Simulation summary

When wurtzite AlN with Cr on 16.7% of the cation sites (stress-free, one quasi-random Al40Cr8N48 cell) is calculated with hybrid DFT (HSE06) (remark: not checked against measurements), the a-axis lattice parameter is 3.149 Å and the lattice constant c is 4.920 Å.

When ZrO2 (polar orthorhombic, Pca2_1) co-doped with Y on 3.12% and Sc on 3.12% of cation sites, with charge-compensating vacancies on 1.56% of the O sublattice (no applied stress, one SQS realization with cell contents Zr30YScO63) is calculated with DFT (LDA) (remark: not checked against measurements), the a-axis lattice parameter is 5.211 Å, the b lattice parameter is 5.026 Å and the lattice constant c is 5.052 Å.

When ZrO2, polar orthorhombic Pca21 structure, O sublattice 1.56% vacant with no charge compensation (variable-cell relaxation to zero stress, Zr32O63 supercell) is calculated with hybrid DFT (HSE06) (remark: not checked against measurements), the a-axis lattice parameter is 5.266 Å, the b lattice parameter is 5.058 Å and the lattice constant c is 5.076 Å.

When wurtzite Al0.75Sc0.25N with In on 2.08% of the cation sites (stress-free, one quasi-random Al35Sc12InN48 cell) is calculated with DFT (r2SCAN) (remark: not checked against measurements), the a-axis lattice parameter is 3.229 Å and the lattice constant c is 5.036 Å.

When magnesium-doped HfO2 in the polar Pca2_1 phase, Mg on 3.12% of cation sites with compensating V_O on 1.56% of O sites (film orientation (111), -1% biaxial strain, Hf31MgO63 simulation cell, one quasi-random structure) is calculated with r2SCAN+rVV10 (remark: not checked against measurements), the a-axis lattice parameter is 5.201 Å, the b lattice parameter is 5.003 Å and the lattice constant c is 5.036 Å.

We ran r2SCAN+rVV10 on an anatase TiO2/ZrO2 (100) superlattice (1 and 1 cation planes in turn, stress-free, space group P21/m, the ideal anatase cell's axes) (remark: not checked against measurements) and found that its cell length a is 3.916 Å, its b-axis lattice constant is 3.844 Å, its lattice parameter c is 10.136 Å, its unit-cell volume per formula unit (V/Z) is 38.08 Å³ and its largest deviation of α, β or γ from 90° is 3.4 degrees.

We ran r2SCAN+rVV10 on lutetium-doped zinc blende Al0.83Sc0.17N, 8.33 at.% on the cation sublattice (no applied stress, one SQS realization with cell contents Al36Sc8Lu4N48) (remark: not checked against measurements) and found that its a-axis lattice parameter is 4.508 Å.

When a (110)-oriented SrTiO3/BaTiO3 perovskite superlattice (2 and 2 cation planes in turn, stress-free, space group Pc, pseudocubic axes a ≤ b) is calculated with DFT (LDA) (remark: not checked against measurements), the cell length a is 3.904 Å, the b-axis lattice constant is 3.904 Å, the lattice parameter c is 3.897 Å, the unit-cell volume per formula unit (V/Z) is 59.39 Å³, the avg. ∠M–X–M (X = anion linking MX₆ octahedra) is 175.7 degrees and the largest deviation of α, β or γ from 90° is 0.2 degrees.

When the rutile phase of TiO2 ((100) film at +2% biaxial strain, space group Pnn2, the ideal rutile cell's axes) is calculated with r2SCAN+rVV10 (remark: not checked against measurements), the cell length a is 4.478 Å, the b-axis lattice constant is 4.676 Å, the lattice parameter c is 3.010 Å and the unit-cell volume per formula unit (V/Z) is 31.51 Å³.

When Ta/N co-doped CaTiO3 perovskite (1 Ta replacing Ti and 1 N replacing O per 8 f.u.) (most favorable arrangement found, cell and ions relaxed, space group P1, referred to pseudo-cubic axes a ≤ b ≤ c) is calculated with DFT (LDA) (remark: not checked against measurements), the cell length a is 3.770 Å, the b-axis lattice constant is 3.783 Å, the lattice parameter c is 3.802 Å, the unit-cell volume per formula unit (V/Z) is 54.21 Å³, the avg. ∠M–X–M (X = anion linking MX₆ octahedra) is 152.5 degrees and the largest deviation of α, β or γ from 90° is 1.3 degrees.

We ran DFT (LDA) on Hf0.5Zr0.5O2 (polar orthorhombic, No. 29) doped with Lu and Ta on 12.5% and 12.5% of the cation sites respectively (no applied stress, one SQS realization with cell contents Hf12Zr12Lu4Ta4O64) (remark: not checked against measurements) and found that its a-axis lattice parameter is 5.197 Å, its b lattice parameter is 4.998 Å and its lattice constant c is 5.019 Å.

We ran DFT-PBEsol on polar orthorhombic (Pca21) Hf0.5Zr0.5O2 with Ge on 6.25% of the cation sites (no applied stress, one SQS realization with cell contents Hf15Zr15Ge2O64) (remark: not checked against measurements) and found that its a-axis lattice parameter is 5.267 Å, its b lattice parameter is 5.014 Å and its lattice constant c is 5.045 Å.

We ran RPBE on CaNi2P2 (calcium nickel phosphide) [I4/mmm, tetragonal] and found that its a-axis length is 3.9567 Å and its lattice parameter c is 9.4586 Å. In experiments on it, a = 3.916, c = 9.363 Å.

When calcium- and silicon-codoped wurtzite GaN, with 16.7% and 16.7% of cation sites occupied, respectively (no applied stress, one SQS realization with cell contents Ga32Ca8Si8N48) is calculated with DFT-PBEsol (remark: not checked against measurements), the a-axis lattice parameter is 3.238 Å and the lattice constant c is 5.211 Å.

We ran DFT-PBEsol on magnesium- and zirconium-codoped wurtzite AlN, with 8.33% and 8.33% of cation sites occupied, respectively (film orientation (0001), +3% biaxial strain, Al40Mg4Zr4N48 simulation cell, one quasi-random structure) (remark: not checked against measurements) and found that its a-axis lattice parameter is 3.278 Å and its lattice constant c is 4.864 Å.

When MgAg2In [Fm-3m] is calculated with DFT (r2SCAN) (remark: the lattice has imaginary phonons at 295 K in one or more functionals), the a-axis length is 6.6918 Å.

We ran RPBE on LaAu intermetallic [Cmcm, orthorhombic] (setting with a shortest and b longest) and found that its a-axis length is 4.051 Å, its b lattice parameter is 11.653 Å and its lattice parameter c is 4.910 Å. In experiments on it, a = 3.95, b = 11.2, c = 4.78 Å (on the paper's own axes).

We ran r2SCAN+rVV10 on rocksalt-structured ZnO with substitutional Ca at a cation fraction of 4.17% (no applied stress, one SQS realization with cell contents Zn46Ca2O48) (remark: not checked against measurements) and found that its a-axis lattice parameter is 4.276 Å.

When wurtzite AlN with C on 4.17% of the anion sites and O on 4.17% of the anion sites (stress-free, Al48C2N44O2 cell) is calculated with r2SCAN+rVV10 (remark: not checked against measurements), the a-axis lattice parameter is 3.111 Å and the lattice constant c is 4.978 Å.

We ran DFT (r2SCAN) on layered hexagonal AlN (layers constrained to be planar) with 33.3% of all cations replaced by Sc, exclusively in alternate basal planes (variable-cell relaxation to zero stress, Al32Sc16N48 supercell) and found that its a-axis lattice parameter is 3.443 Å and its lattice constant c is 4.288 Å.

We ran r2SCAN+rVV10 on wurtzite AlN with oxygen substituted on 6.25% of anion sites and a compensating cation-vacancy concentration of 2.08% of cation sites ((0001)-oriented film, +2% biaxial strain, Al47N45O3 supercell) (remark: not checked against measurements) and found that its a-axis lattice parameter is 3.166 Å and its lattice constant c is 4.901 Å.

We ran r2SCAN+rVV10 on polar orthorhombic (Pca21) HfO2 with Mo on 6.25% of the cation sites and compensating vacancies on 3.12% of the cation sites (stress-free, one quasi-random Hf29Mo2O64 cell) (remark: not checked against measurements) and found that its a-axis lattice parameter is 5.237 Å, its b lattice parameter is 4.997 Å and its lattice constant c is 5.033 Å.

We ran r2SCAN+rVV10 on Y-doped anatase TiO2 with 4 Y substituting for Ti and 2 oxygen vacancies per 8 formula units (energetically most favorable arrangement found, stress-free (C2/c), referred to the ideal anatase cell with a ≤ b) (remark: not checked against measurements; the anatase cell is probably only metastable; the anatase cell is partly reconstructed) and found that its cell length a is 3.663 Å, its b-axis lattice constant is 3.988 Å, its lattice parameter c is 10.921 Å, its unit-cell volume per formula unit (V/Z) is 39.79 Å³ and its largest deviation of α, β or γ from 90° is 4.0 degrees.

When C15 Cr2Ti is calculated with DFT (r2SCAN), the a-axis length is 6.822 Å. Measurements on Cr2Ti (Fd-3m) find a = 6.94 Å (face-centred cubic, low-temperature form).